We ran RPBE on tetragonal AlSb (#123) and found that its volume per atom is 22.9 Å3/atom. Experiment gives AlSb (F-43m) a volume of 28.86 Å³/atom (diffraction).
We ran PBEsol on rhombohedral ordered CdS$_{0.5}$Se$_{0.5}$ (#160) and found that its volume per atom is 26.5 Å3/atom.
When SnSi3 (P21/m) is calculated with r²SCAN, the volume per atom is 23.3 Å3/atom.
We ran rVV10 on beta′-MoO3 (P21/c) and found that its volume per atom is 13.4 Å3/atom. In the lab, it shows a volume of 13.18 Å³/atom (diffraction).
When rhombohedral Hf$_{5}$SiN$_{8}$ (#166) is calculated with MACE-MPA-0 (machine-learned potential), the volume per atom is 12.4 Å3/atom.
We ran PBE on Nb2VCN2 (P-3m1) and found that its volume per atom is 10.3 Å3/atom.
We ran rSCAN on AlB2-type NbB$_{2}$ (#191) and found that its volume per atom is 9.2 Å3/atom.
We ran SevenNet-l3i5 (machine-learned potential) on tetragonal spinel LiZnNbO4 (P4322) and found that its volume per atom is 11.5 Å3/atom. Measurements on LiZnNbO4 (P4322) find a volume of 11.09 Å³/atom (diffraction).